DFT results

B2 RuTi [Pm-3m]; PET-MAD-S 1.6 (machine-learned potential); polycrystalline P-wave velocity: 5.977 km s⁻¹; transverse elastic wave velocity in the polycrystal: 3.475 km s⁻¹; elastic-constant Debye temperature T$_{D}$: 470.6 K
zinc-blende mercury(II) telluride, pressure: 2 GPa; PBEsol; polycrystalline P-wave velocity: 2.915 km s⁻¹; transverse elastic wave velocity in the polycrystal: 1.278 km s⁻¹; elastic-constant Debye temperature T$_{D}$: 133.7 K; vs experiment: HgTe (F-43m) at ambient pressure: longitudinal speed of sound = 2.76 km/s (298 K); HgTe (sphalerite, F-43m) at ambient pressure: Debye temperature = 144 K (0 K)
cubic scandium indium tin carbide Sc$_{6}$InSnC$_{2}$ [Fm$\bar{3}$m]; PBEsol; polycrystalline P-wave velocity: 6.835 km s⁻¹; transverse elastic wave velocity in the polycrystal: 4.280 km s⁻¹; elastic-constant Debye temperature T$_{D}$: 534.0 K
bcc vanadium metal; PET-OMat-S (machine-learned potential); polycrystalline P-wave velocity: 5.372 km s⁻¹; transverse elastic wave velocity in the polycrystal: 1.371 km s⁻¹; elastic-constant Debye temperature T$_{D}$: 196.0 K; vs experiment: longitudinal speed of sound = 5.93 km/s (polycrystal, 295 K, ultrasonic interferometry), transverse speed of sound = 2.78 km/s (polycrystal, 293 K), Debye temperature = 399.19 K (from elastic constants, zero-temperature value, extrapolated from 4 K)
cubic Ca$_{4}$Te$_{3}$S [Pm$\bar{3}$m]; PBEsol; polycrystalline P-wave velocity: 4.447 km s⁻¹; transverse elastic wave velocity in the polycrystal: 2.609 km s⁻¹; elastic-constant Debye temperature T$_{D}$: 279.5 K
rock-salt CaTe [Fm-3m], -1% biaxial strain in the (001) plane; PBEsol; polycrystalline P-wave velocity: 4.167 km s⁻¹; transverse elastic wave velocity in the polycrystal: 2.417 km s⁻¹; elastic-constant Debye temperature T$_{D}$: 255.3 K
CsCl-type rhodium aluminide, pressure: 6 GPa; PET-OMAD-S (machine-learned potential); polycrystalline P-wave velocity: 6.561 km s⁻¹; transverse elastic wave velocity in the polycrystal: 3.607 km s⁻¹; elastic-constant Debye temperature T$_{D}$: 512.9 K
cubic hafnium platinum silicide HfPtSi [F$\bar{4}$3m], +0.75% (111) biaxial strain; PBEsol; polycrystalline P-wave velocity: 4.664 km s⁻¹; transverse elastic wave velocity in the polycrystal: 2.404 km s⁻¹; elastic-constant Debye temperature T$_{D}$: 302.4 K
B2 MoW; PET-OMAD-S (machine-learned potential); polycrystalline P-wave velocity: 5.310 km s⁻¹; transverse elastic wave velocity in the polycrystal: 2.680 km s⁻¹; elastic-constant Debye temperature T$_{D}$: 358.8 K
half-Heusler NiScSb; PET-OMAD-S (machine-learned potential); polycrystalline P-wave velocity: 5.311 km s⁻¹; transverse elastic wave velocity in the polycrystal: 3.039 km s⁻¹; elastic-constant Debye temperature T$_{D}$: 381.3 K
tetragonal cesium rubidium hydride CsRbH$_{2}$ [P4/mmm]; PBEsol; polycrystalline P-wave velocity: 2.631 km s⁻¹; transverse elastic wave velocity in the polycrystal: 1.595 km s⁻¹; elastic-constant Debye temperature T$_{D}$: 171.4 K
zinc-blende ZnSe [F$\bar{4}$3m]; PBEsol; polycrystalline P-wave velocity: 4.416 km s⁻¹; transverse elastic wave velocity in the polycrystal: 2.332 km s⁻¹; elastic-constant Debye temperature T$_{D}$: 275.4 K; vs experiment: longitudinal speed of sound = 4.37 km/s, transverse speed of sound = 2.46 km/s, Debye temperature = 275 K (low-temperature limit)
rhombohedral magnesium zinc oxide MgZnO$_{2}$ [R$\bar{3}$m], under uniaxial strain of -0.8% in the [1$\bar{1}$00] direction; PBEsol; polycrystalline P-wave velocity: 7.379 km s⁻¹; transverse elastic wave velocity in the polycrystal: 4.015 km s⁻¹; elastic-constant Debye temperature T$_{D}$: 629.7 K
rock-salt barium monoselenide, -1.5% (001) biaxial strain; PBEsol; polycrystalline P-wave velocity: 3.844 km s⁻¹; transverse elastic wave velocity in the polycrystal: 2.147 km s⁻¹; elastic-constant Debye temperature T$_{D}$: 219.0 K
cubic zinc telluride (ZnTe) [F$\bar{4}$3m], under uniaxial strain of +2% in the [111] direction; PBEsol; polycrystalline P-wave velocity: 3.776 km s⁻¹; transverse elastic wave velocity in the polycrystal: 2.057 km s⁻¹; elastic-constant Debye temperature T$_{D}$: 224.3 K; vs experiment: unstrained ZnTe (F-43m): longitudinal speed of sound = 3.8 km/s (298 K), Debye temperature = 220 K
cubic RuRhAgAl intermetallic [F$\bar{4}$3m]; MACE-MPA-0 (machine-learned potential); polycrystalline P-wave velocity: 4.940 km s⁻¹; transverse elastic wave velocity in the polycrystal: 2.315 km s⁻¹; elastic-constant Debye temperature T$_{D}$: 315.3 K